Simulation summary

When LiSrP in P-62m, no. 189 is calculated with DFT (PBEsol), the B_0 is 46 GPa.
We ran MACE-MPA-0 (machine-learned potential) on nickel monosilicide in Pmmn, no. 59 (remark: doubtful: it relaxed to a cell whose proportions differ from the given one's by over 8%) and found that its B_0 is 182 GPa. Experiment gives it a bulk modulus of 162 GPa (powder, 300 K, diamond anvil cell XRD to 44 GPa).
We ran MACE-MPA-0 (machine-learned potential) on CaFe2Se4 in Fd-3m (remark: not the ground state) and found that its B_0 is 54 GPa.
We ran MACE-MPA-0 (machine-learned potential) on Ti2N2O in Cmc21, no. 36 and found that its B_0 is 70 GPa.